Computed values

PBE run on β-MoGe₂ (I4/mmm), (101) facet, d_slab = 15.5 Å finished: mean NN distance = 2.667 angstrom, distance between the top and bottom atomic planes of the slab = 14.34 angstrom, minimum distance between any two atoms = 2.630 angstrom
MACE-MPA-0 (machine-learned potential) run on D03 Fe₃Al, cadmium incorporated on the aluminum sublattice, 1 out of 8 finished: energy of substitution = 2.28 eV
PET-OMAD-S+D3(BJ) (machine-learned potential) run on Ga₅P₂As₃ (Imm2) finished: G_H = 41.10 GPa, E_VRH = 104.3 GPa, Poisson's ratio (Hill) = 0.269, theoretical Vickers hardness (H_v, empirical model) = 6.207 GPa, longitudinal wave velocity of the polycrystalline aggregate = 5.084 km s⁻¹, transverse elastic wave velocity in the polycrystal = 2.858 km s⁻¹
r²SCAN run on Ag₂InSn (P2₁/m), (010) facet, d_slab = 9.8 Å (remark: doubtful: it includes the strain energy of another functional's geometry) finished: surface energy = 0.47 J m-2
PBE run on Ga2Al2SbAs3 (R3m) (remark: doubtful: the cell is unstable against strain in DFT) finished: C11 = 79.11 GPa, C12 = 67.94 GPa, C13 = 27.11 GPa, C33 = 115.8 GPa, C44 = 30.69 GPa, G_H = 21.70 GPa
PET-OMat-S (machine-learned potential) run on Au₃In (Pmmn), (100) facet, d_slab = 7.1 Å finished: surface energy = 0.54 J m-2
MACE-MPA-0 (machine-learned potential) run on K₃NaTe₂O₈ (P-3m1) finished: volume = 18.7 Å^3/atom
r²SCAN run on HfTiB₄ (P6/mmm), silver incorporated on the titanium sublattice, 1 out of 4 finished: a-axis lattice constant = 3.102 angstrom, cell parameter along the c axis = 6.809 angstrom, ⟨d_NN⟩ (dopant site, 12-fold coordination) = 2.475 angstrom, lattice volume change on a per-atom basis = 2.729 %
SevenNet-l3i5 (machine-learned potential) run on In₅As₃Sb₂ (Cm) finished: bulk modulus = 42 GPa
PBE run on Pb₅SnSe₆ (P2/m), silver incorporated on the lead sublattice (site 3 of 3), 1 out of 10 finished: energy of substitution = 1.40 eV
LDA run on ZrTe₂ (P-3m1), 2D sheet, 2 layers thick finished: work function Φ = 5.13 eV
SevenNet-l3i5 (machine-learned potential) run on Ga₂AlN₂P (Cm), neutral nitrogen vacancy (site 4 of 4), 24-atom supercell, referenced to the pure elements finished: formation energy E_f = 2.04 eV
revPBE run on Fe2CoZn (P4/mmm) finished: electronic density of states near the Fermi level (within about 0.4 eV) = 0.652 states/eV per atom, spin polarization near E_F = -63.33 %, maximum local spin moment = 2.655 Bohr magnetons
PBEsol run on Cd₄GeSiO₈ (P3m1) finished: a-axis lattice constant = 6.432 angstrom, cell parameter along the c axis = 5.260 angstrom
r²SCAN run on Al2GaP3 (Cmc21) finished: ΔH_f = -0.67 eV/atom
PBE run on YSc2In2N5 (R3m), neutral N vacancy (site 5 of 5), 30-atom cell, from the pure elements (remark: doubtful) finished: formation energy E_f = 2.15 eV
PBE run on CaGaGe (P6₃/mmc), arsenic incorporated on the germanium sublattice, 1 out of 12 (remark: doubtful: it includes the strain energy of another functional's geometry) finished: energy of substitution = -0.19 eV
r²SCAN run on hexagonal close-packed Y finished: a-axis lattice constant = 3.686 angstrom, cell parameter along the c axis = 5.694 angstrom, crystal density = 4.408 g/cc, mean NN distance = 3.554 angstrom, minimum distance between any two atoms = 3.554 angstrom [measured: a = 3.648, c = 5.732 Å (α, 298 K), density 4.47 g/cm³ (hcp, 298 K)]
PBE run on SrCaGe (Pnma), (100) facet, d_slab = 8.2 Å finished: surface energy = 0.62 J m-2
HSE06@PBE run on LiI (Fm-3m), (110) facet, d_slab = 8.5 Å finished: calculated minimum direct band gap = 4.664 eV [measured: bulk LiI (rock salt, Fm-3m): band gap 6.1 eV (mostly low-temperature values)]
HSE06@PBE run on Ga₃PAs₂ (Imm2), (010) facet, d_slab = 5.9 Å finished: calculated minimum direct band gap = 1.471 eV
HSE06@PBE run on monoclinic HfO₂, nitrogen incorporated on the oxygen sublattice (4-fold site), 6.25% N-doped finished: calculated widest gap in the density of states around E_F = 3.399 eV, calculated gap between the highest occupied and lowest unoccupied levels = 1.873 eV, net spin magnetisation per cell = 1 Bohr magnetons, maximum local spin moment = 0.227 Bohr magnetons [measured: undoped HfO2 (monoclinic, P21/c): band gap 5.8 eV]
r²SCAN run on L12 MnPt3 (Pm-3m), (111) surface, 11.3 Å film finished: magnetic moment per atom = 1.22 Bohr magnetons per atom
PBEsol run on MoRuSi (F-43m) finished: ΔH_f = -0.24 eV/atom
GW (G0W0 from PBE) run on tetragonal SrTiO₃ finished: calculated VBM–CBM gap = 3.35 eV [measured: band gap 3.26 eV (perovskite, single crystal, 3 K, optical absorption)]
PBEsol run on Sn3GeO8 (Cmmm), Nb substituting for Sn (site 1 of 2), 1 in 6 finished: energy of substitution = -2.48 eV
PET-OMAD-S (machine-learned potential) run on CaZn₃Se₄ (Amm2), (010) facet, d_slab = 10.1 Å finished: surface energy = 0.98 J m-2
PBE run on NbWMoSi6 (Fmm2) finished: electronic density of states near the Fermi level (within about 0.4 eV) = 0.264 states/eV per atom
r²SCAN run on Ge₂N₂O (Cmc2₁), (110) facet, d_slab = 4.9 Å finished: CBM depth below vacuum = 4.45 eV
LDA run on Ga₃PAsSb (P3m1), neutral arsenic antisite on the gallium site (next to 3 P and 1 Sb), supercell of 24 atoms finished: electronic density of states near the Fermi level (within about 0.4 eV) = 0.104 states/eV per atom
RPBE run on CoCu (P4/mmm) (remark: doubtful: the cell and its end members may not have kept one structure) finished: ΔE_mix vs. Fm-3m Co and Fm-3m Cu = 159.1 meV/atom
PBEsol run on MgCuSb (I-4m2), neutral Sb vacancy, under -1.5% of biaxial strain in the (001) plane, 24-atom cell finished: avg. 1NN radial relaxation around the defect (+ outward, − inward) = 0.102 angstrom, maximum host-atom displacement = 0.134 angstrom